r2SCAN gives P substituting for S in a sheet of InS (25% P) (remark: doubtful: the moment doesn't fit the electron count, so bands are partly filled on this k-mesh) a net spin magnetization integrated over the cell of 0.861 Bohr magnetons and a maximum spin magnetic moment on a single atom of 0.233 Bohr magnetons.

optB88-vdW predicts that a neutral platinum antisite on the selenium site (next to 3 Hf) in HfPtSe4 (hafnium platinum selenide) in No. 164 (24-atom simulation cell, with respect to the elemental phases) (remark: doubtful: it includes the strain energy of another functional's geometry) has an energy of formation of 1.37 eV.

LDA gives ScAlAs2 (scandium aluminum arsenide) in No. 166 a formation energy per atom of -0.77 eV per atom.

PBE0 predicts that oxygen replacing fluorine in rutile-type nickel fluoride (-0.8% (001) epitaxial strain, dopant fraction 1/16) (remark: doubtful) has a calculated max. energy gap near E_F of 3.296 eV. Experimentally, undoped NiF2 (P42/mnm) has a band gap of 9.0 eV.

PBEsol predicts that Pb4Si5Ge3 in No. 156 (remark: doubtful: it includes the strain energy of another functional's geometry) has a formation energy per atom of 0.34 eV per atom.

PET-OMAD-S (machine-learned potential) predicts that a neutral Si interstitial in Si4GeC3 in P-43m (32-atom cell, from the pure elements) has an energy of formation of 2.69 eV.

PBEsol gives a neutral gallium vacancy defect in MgCdInGa3O8 in No. 160 (supercell of 28 atoms) a mean outward displacement of first-shell atoms from the defect site of 0.196 angstrom and a max. displacement of host atoms of 0.348 angstrom.

PW91 gives a (010)-oriented surface of Ge5Si in No. 44 (hydrogen-terminated film, 6.1 Å thick) an E_vac − E_CBM of 3.33 eV.

PBEsol predicts that a (110)-oriented surface of B1 indium phosphide (9.7 Å thick layer) has a mean nearest-neighbour (NN) spacing of 2.656 angstrom, a slab thickness between the outermost nuclei of 7.616 angstrom and a minimum interatomic distance of 2.635 angstrom.

HSE06@PBE predicts that a neutral silicon antisite on the sulfur site in tetragonal silicon disulfide in No. 122 (supercell of 24 atoms) (remark: doubtful) has a calculated max. energy gap near E_F of 1.373 eV.

LDA predicts that a neutral sulfur antisite on the tellurium site in WMoS3Te in No. 44 (24-atom simulation cell, with respect to the elemental phases) (remark: doubtful: it includes the strain energy of another functional's geometry) has an energy of formation of -1.41 eV.

PBE predicts that tin replacing silicon in HfTiGe2Si2 in No. 22 (25% Sn-doped) has a lattice constant a of 5.151 angstrom, a unit cell dimension b of 8.817 angstrom, a length of lattice vector c of 9.015 angstrom, an average distance from the dopant site to its 10 nearest neighbors of 2.928 angstrom and a relative change in volume per atom of 5.564 %.

LDA gives the (11-20) surface of CdZnSe2 in P3m1 (8.1 Å film) an E_vac − E_CBM of 4.26 eV.

PBE predicts that the (100) surface of SnPbSeTe in P4/nmm (8.8 Å film) has an IP of 4.38 eV.

r2SCAN+D3(BJ)-ATM gives a sheet of Hf2ZrSe6 in C2/m (3 layers) an IP of 5.78 eV.

PBEsol gives a (10-10)-oriented surface of NiAs-type SnCu in No. 194 (10.7 Å thick layer) a density of electronic states g(E) within roughly 0.2 eV on either side of the Fermi level of 0.482 states/eV per atom.

PBE predicts that a (010)-oriented surface of NbMnB2 (niobium manganese boride) in No. 38 (6.4 Å thick layer) has a density of electronic states g(E) within roughly 0.2 eV on either side of the Fermi level of 0.634 states/eV per atom, a spin polarization near the Fermi level of -20.88 % and a maximum spin magnetic moment on a single atom of 3.081 Bohr magnetons.

SCAN predicts that a neutral native fluorine interstitial in LiMnF3 (lithium manganese fluoride) in No. 182 (supercell of 30 atoms) (remark: not the ground state) has a net spin magnetization integrated over the cell of 29 Bohr magnetons and a maximum spin magnetic moment on a single atom of 4.631 Bohr magnetons.

PET-OMat-S (machine-learned potential) gives sulfur in No. 221 a shear modulus (VRH average) of 23.41 GPa, a modulus of elasticity (Hill average) of 64.65 GPa, an elastic tensor component C11 of 136.0 GPa, an elastic tensor component C12 of 67.24 GPa, an elastic tensor component C44 of 18.02 GPa and a Voigt-Reuss-Hill Poisson ratio ν_VRH of 0.381. Measurements on S (Fddd) find a Young's modulus of 19.5 GPa. Measurements on S (amorphous, glassy) find a Poisson's ratio of 0.379 (273 K). Measurements on S (orthorhombic, Fddd) find a shear modulus of 5.3 GPa (single crystal, 298 K, isotropic average).

PBE gives a (100)-oriented surface of polar orthorhombic hafnium oxide in No. 29 (7.8 Å thick layer) an IP of 7.04 eV.

PBE+D3(BJ) gives a freestanding sheet of In6Se5S in No. 8 (1 layer thick) (remark: doubtful) an IP of 6.02 eV.

PBEsol predicts that a (110)-oriented surface of VWGe2Si2 in No. 123 (9.1 Å thick layer) has a specific surface energy of 2.20 J/m^2.

PET-OMat-S (machine-learned potential) predicts that Li2AgSb (lithium silver antimonide) in No. 63 has a volume of 20.8 Å3/atom. Measurements on Li2AgSb (F-43m) find a volume of 17.83 Å³/atom (diffraction).

r2SCAN gives the (010) surface of HfZrTiN3 in Imm2 (6.7 Å film) a density of electronic states g(E) within roughly 0.2 eV on either side of the Fermi level of 0.358 states/eV per atom.

PBE gives barium monosilicide in No. 63 a lattice constant a of 5.053 angstrom, a unit cell dimension b of 12.15 angstrom, a length of lattice vector c of 4.152 angstrom, a crystallographic density D_x of 4.311 g/cc, a mean nearest-neighbour (NN) spacing of 2.962 angstrom and a minimum interatomic distance of 2.507 angstrom. In the lab, BaSi (Cmcm) shows a = 5.028, b = 11.929, c = 4.131 Å (diffraction, on the paper's own axes) and a density of 4.433 g/cm³ (X-ray).

PBEsol gives niobium replacing titanium in sodium lanthanum titanate in No. 121 (12.5% Nb-doped) (remark: doubtful) a net spin magnetization integrated over the cell of 0.320 Bohr magnetons and a maximum spin magnetic moment on a single atom of 0.044 Bohr magnetons.

MACE-MPA-0 (machine-learned potential) predicts that a (100)-oriented surface of intermetallic FeCoPt in No. 44 (3.9 Å thick layer) has a specific surface energy of 2.13 J/m^2.

PBEsol gives the (101) surface of BaFe2P2 in I4/mmm (3.6 Å film) (remark: doubtful) a mean nearest-neighbour (NN) spacing of 2.367 angstrom, a slab thickness between the outermost nuclei of 2.463 angstrom and a minimum interatomic distance of 2.136 angstrom.

RPBE predicts that phosphorus replacing selenium in PdTeSe in No. 156 (16.7% P-doped) has a density of electronic states g(E) within roughly 0.4 eV on either side of the Fermi level of 0.430 states/eV per atom.

PBEsol gives a (010)-oriented surface of intermetallic AuCu4Al5 in No. 8 (4.1 Å thick layer) a work function Φ of 4.67 eV.

r2SCAN+D3(BJ) gives a neutral Te vacancy in MgTe in P6422 (24-atom cell, Mg-rich) (remark: doubtful: it includes the strain energy of another functional's geometry) an energy of formation of 2.31 eV.

BLYP gives Pb2RuTaO6 in P4/mmm a calculated band gap E_g of 0.00 eV.